Computed values

crystal	symmetry	case	method	remark	result	experiment
orthorhombic europium niobium oxide EuNbO₃	No. 74	-	r2SCAN	the magnetic order is undecided	magnetic moment 1.36 μB per atom	-
Ni2SeBr2	P-3m1	-	HSE06+D3	-	magnetic moment 0.00 μB per atom	-
α-Li₂O	-	-	r2SCAN	-	mass density 2.08 g/cc; E_compound − E_competing phases -734 meV per atom; cohesive energy 3.98 eV per atom	density = 2 g/cm³ (293 K), cohesive energy = 1168 kJ/mol (atomization energy of the solid, per formula unit)
YAu2Ga2	I4/mmm	(112) surface	r2SCAN	-	γ_surf 1.05 J m-2	-
orthorhombic calcium technetium oxide Ca₂TcO₄	No. 55	-	r2SCAN	-	mean atomic volume 12.5 Å³ per atom	-
BaHf2O5	Cmmm	-	r2SCAN	-	magnetic moment 0.00 μB per atom	-
Ca2Mn3Fe	C2	-	r2SCAN	-	largest atom-resolved magnetic moment 4.09 Bohr magnetons; μ_0M 0.00 T; modulus of the electron spin polarization P(E_F) 0.0 %; magnetic energy difference ΔE = E_other − E_FM (lowest-energy other order) -162 meV per magnetic atom	-
LiCrSiO4	Imma	element: Li	r2SCAN+U	-	computed bandgap after full lithium extraction 0.95 eV	-
4H-CdI2	P63mc	-	HSE06+D3	-	magnetic moment 0.00 μB per atom	-
orthorhombic manganese fluoride Mn₁₂F₂₃	No. 25	-	r2SCAN+U+rVV10	-	mass density 3.93 g/cc; E_compound − E_competing phases 48 meV per atom	-
orthorhombic cesium lithium vanadium sulfide Cs₂LiVS₄	No. 70	-	r2SCAN	-	mean atomic volume 30.8 Å³ per atom	volume = 29.98 Å³/atom (diffraction)
tetragonal CsOSe₂V₂	No. 123	-	r2SCAN+rVV10	-	largest atom-resolved magnetic moment 1.63 Bohr magnetons; μ_0M 0.00 T; modulus of the electron spin polarization P(E_F) 0.0 %; magnetic energy difference ΔE = E_other − E_FM (lowest-energy other order) -211 meV per magnetic atom	-
rhombohedral CI₃Na₃O₂	No. 167	-	PBE	-	formation energy per atom -1.26 eV per atom	-
CsHg2Cl3	P4/mmm	-	r2SCAN+rVV10	-	magnetic moment 0.00 μB per atom	-
cubic rubidium fluoride RbF₃	No. 205	spin polarization neglected	r2SCAN	-	formation energy per atom -1.55 eV per atom	-
cubic perovskite BaGeO3	Pm-3m	-	r2SCAN	-	mean atomic volume 12.0 Å³ per atom	-